Calculated properties

compound & space group & system & theory & remark & highest zone-center phonon [cm-1] & expt. \\
\hline
ordered Mg0.5Cd0.25Zn0.25O & P4/mmm, tetragonal & (001) plane strained biaxially by +3%, remaining dimensions unchanged & SevenNet-l3i5 (machine-learned potential) & without LO-TO splitting & 517 & - \\
ordered InTe0.25Se0.5S0.25 & P3m1, trigonal & - & MACE-MPA-0+D3(BJ) (machine-learned potential) & without LO-TO splitting & 257 & - \\
B2NP & P-6m2, hexagonal & - & DFT (LDA) & without LO-TO splitting & 1359 & - \\
ordered CdGe0.5Si0.5O3 & R3, rhombohedral & - & SevenNet-0 (machine-learned potential) & without LO-TO splitting & 701 & - \\
brucite-type H2CdO2 & - & - & r2SCAN+D3(BJ)-ATM & without LO-TO splitting & 3779 & highest zone-centre phonon = 3607 cm⁻¹ (powder, infrared absorption) \\
ordered Sn0.5Ge0.25Si0.25 & P-4m2, tetragonal & - & DFT-r2SCAN & without LO-TO splitting & 341 & - \\
wurtzite gallium(III) nitride & P6_3mc, hexagonal & under biaxial strain of +2% in the (0001) plane & revPBE+D3(BJ) & without LO-TO splitting & 665 & unstrained GaN (P63mc): highest zone-centre phonon = 692 cm⁻¹ (300 K, inelastic x-ray scattering) \\
MoNi & P4/mmm, tetragonal & - & DFT-PBE & without LO-TO splitting & 233 & - \\
YSc2AlN4 & I4/mmm, tetragonal & - & PET-OMAD-S (machine-learned potential) & without LO-TO splitting & 541 & - \\
PbGe & F-43m, cubic & - & DFT-r2SCAN & without LO-TO splitting & 181 & - \\
VBiAl2O6 & R3, rhombohedral & - & PET-OMat-S (machine-learned potential) & without LO-TO splitting & 681 & - \\
Mg2CdZn3O6 & Cm, monoclinic & - & MACE-MPA-0+D3(BJ) (machine-learned potential) & without LO-TO splitting & 567 & - \\
B1 scandium monosulphide & - & under biaxial strain of -0.75% in the (110) plane & BLYP & without LO-TO splitting & 282 & - \\
Ga2NAs & P-4m2, tetragonal & - & DFT-r2SCAN & without LO-TO splitting & 470 & - \\
PdMg2 & Fm-3m & - & rev-vdW-DF2 & without LO-TO splitting & 257 & - \\
PbCaHf2O6 & P4/mmm, tetragonal & - & MACE-MPA-0 (machine-learned potential) & without LO-TO splitting & 812 & - \\
B2 ScAg & Pm-3m & - & DFT (LDA) & without LO-TO splitting & 173 & - \\
Al4P3Bi & Amm2, orthorhombic & - & PET-OMAD-S (machine-learned potential) & without LO-TO splitting & 429 & - \\
Sb2SSeTe & R3m, rhombohedral & (0001) plane strained biaxially by -2.25%, remaining dimensions unchanged & PBE+D3(BJ) & without LO-TO splitting & 219 & - \\
AuNaTe4 & P2/c, monoclinic & - & MACE-MPA-0 (machine-learned potential) & doubtful: it relaxed to a cell whose proportions differ from the given one's by over 8%; without LO-TO splitting & 171 & - \\
zincblende Si0.5Ge0.5 & F-43m, cubic & - & DFT-PBE & without LO-TO splitting & 397 & Si0.5Ge0.5 (diamond-type random alloy, Fd-3m): highest zone-centre phonon = 490 cm⁻¹ (film, 300 K, Raman scattering) \\
ordered Zr0.25Hf0.75Si0.5Ge0.5 & Pmm2, orthorhombic & - & PET-OMat-S (machine-learned potential) & without LO-TO splitting & 333 & - \\
Sc2ZrSiO7 & Cmc2_1, orthorhombic & - & SevenNet-0+D3(BJ) (machine-learned potential) & without LO-TO splitting & 964 & - \\
RhCoAl2 & Fm-3m, cubic & - & DFT (LDA) & without LO-TO splitting & 365 & - \\